Simulation summary

Within PBEsol, RbNa4CuO2Se [P4/mmm] (in the KNa4CuO2Se lattice) is found to have a static dielectric constant of 8.3.
CuO [R3m] was studied in rVV10, where its density of states within about 0.2 eV of the Fermi level equals 1.183 states/eV per atom.
Pb4SSeTe2 [Pmm2] was studied in PET-MAD-S 1.6 (machine-learned potential), where its volume equals 31.7 Å³/atom.
Within r2SCAN, ScAlN2 [C2/m] is found to have a bulk modulus of 186 GPa.
Within PBEsol, Ca4Po3S [Pm-3m] is found to have an elastic constant C44 of 18.24 GPa, a Poisson's ratio (Hill average) of 0.242, a longitudinal speed of sound in a polycrystal of 3.637 km/s, a transverse speed of sound in a polycrystal of 2.123 km/s and an elastic Debye temperature of 223.0 K.
Within r2SCAN+D3(BJ), C3FN [P2_1/m] is found to have a calculated smallest direct gap of 4.887 eV.
Within HSE06, LiAgB2Se4 [I-4] is found to have a formation energy of -0.40 eV/atom.
CdGaSbSe [R3m] was studied in AM05 (remark: doubtful: the gap is so narrow that the bands may be crossed or inverted), where its calculated band gap equals 0.05 eV.
Within SevenNet-l3i5 (machine-learned potential), Ba2PdO4 [Cmmm] (remark: without LO-TO splitting) is found to have a highest zone-center phonon frequency of 445 cm-1.
Within PBEsol, Na2LaO6I [R-3] is found to have a calculated smallest direct gap of 2.829 eV.
PdNiGaAl [P4mm] was studied in PBEsol, where its bulk modulus equals 171 GPa.
Within PBEsol, Pb2SeS3 [Pm] is found to have a mean electron effective mass of 0.53 m_e.
SnGeSi4 [P3m1] (uniaxially strained by -0.8% along [0001]) was studied in HSE06, where its energy relative to the unstrained cell equals 0.739 meV/atom and its uniaxial stress, positive in tension equals -1.313 GPa.
ZnIn2SnP4 [I-42m] was studied in PBEsol, where its formation energy equals -0.19 eV/atom.
HfTaNbC2 [Imm2] (+1% biaxial strain in the (001) plane) was studied in PBEsol, where its density of states within about 0.2 eV of the Fermi level equals 0.321 states/eV per atom, its energy relative to the unstrained cell equals 4.465 meV/atom and its mean in-plane stress, positive in tension equals 5.100 GPa.
Within PBEsol, RbK3Zn2As2H2 [Pm] (-3.6% strain along [001], no Poisson relaxation) is found to have an energy relative to the unstrained cell of 2.757 meV/atom and a uniaxial stress, positive in tension of -0.959 GPa.
NaAlTe2 [I-42d] was studied in PET-MAD-S 1.6 (machine-learned potential), where its formation energy equals -0.85 eV/atom.
CaMgRh2N2 [P4/mmm] was studied in SG4, where its density of states within about 0.2 eV of the Fermi level equals 0.469 states/eV per atom.
Within LDA, Zn2HgO3 [R-3m] is found to have a volume of 11.6 Å³/atom.
Pb4S3O5 [P1] was studied in r2SCAN, where its density of states within about 0.4 eV of the Fermi level equals 0.330 states/eV per atom.
Within r2SCAN, Rb4HFBr2 [P2/m] (remark: without LO-TO splitting) is found to have a highest zone-center phonon frequency of 558 cm-1.
Within PBEsol, ZnHfN2 [I-42d] ((001) in-plane biaxial strain of +1.6%) is found to have a static dielectric constant of 12.1.
Within r2SCAN, YGaP2 [P-4m2] is found to have a mean electron effective mass of 0.40 m_e.
TiCoNi [Imma] was studied in PBEsol+SOC, where its net magnetic moment equals 0.12 μB/atom.
brookite TiO2 [Pbca] was studied in HSE06, where its lattice constant a equals 5.126 Å, its lattice constant b equals 9.156 Å, its lattice constant c equals 5.429 Å, its density equals 4.164 g/cm³, its mean distance to the nearest neighbour equals 1.874 Å and its shortest distance from Ti to its first shell of neighbours equals 1.853 Å. Measurements on it find a = 9.19 Å (oP24, on the paper's own axes) and a density of 4.17 g/cm³ (brookite, given as relative density).
Within r2SCAN, high-pressure clinoenstatite (MgSiO3) (at 2 gigapascals) is found to have a volume of 9.9 Å³/atom. Experimentally, MgSiO3 (Pbca) at ambient pressure has a volume of 10.42 Å³/atom (diffraction).
Within PBEsol, Ti2Cr2C3 [C2/m] is found to have a volume of 10.2 Å³/atom.
Na2TiTeO6 [R3] ((0001)-plane biaxial strain: -2.4%, cell clamped out of plane) was studied in HSE06+BSE, where its binding energy of the lowest direct exciton equals 1.026 eV, its energy of the lowest bright exciton equals 3.789 eV and its refractive index at 589 nm with excitons equals 2.024.
TaNbCo [Fmmm] was studied in SevenNet-l3i5 (machine-learned potential), where its lowest optical phonon at the zone centre (negative if imaginary) equals 79.07 cm⁻¹.
Within LDA, chalcopyrite ZnGeP2 is found to have a calculated smallest direct gap of 1.221 eV. As measured, ZnGeP2 (I-42d) has a smallest direct gap of 2.39 eV (300 K, reflectance spectra).
Hg2PbGeP4 [I-4] was studied in r2SCAN, where its density equals 6.777 g/cm³, its mean distance to the nearest neighbour equals 2.436 Å, its lattice constant a equals 5.857 Å, its lattice constant c equals 11.50 Å and its mean distance from the Pb site to its 4 nearest neighbours equals 2.624 Å.
Na2Pd3O4 [Immm] (uniaxially strained by +2% along [001]) was studied in DD-RSH-CAM, where its calculated band gap equals 2.69 eV.